PET-MAD-S 1.6+D3(BJ) (machine-learned potential) predicts that stannic fluoride (SnF$_{4}$) in I4/mmm has a V/N of 13 Å³ per atom. Measurements on SnF4 (I4/mmm) find a volume of 13.01 Å³/atom (diffraction).
MACE-MPA-0 (machine-learned potential) gives NdVO3 in Pm-3m (at 4.5 GPa) a V/N of 12 Å³ per atom. Experimentally, NdVO3 (Pm-3m) at ambient pressure has a volume of 11.77 Å³/atom (diffraction).
DFT-LDA predicts that wurtzite indium monophosphide has a V/N of 25 Å³ per atom. In experiments on InP (F-43m), the volume is 25.41 Å³/atom (diffraction).
PBE+D3 predicts that MgZnNI in R3m (under 12 GPa pressure) has a V/N of 15 Å³ per atom.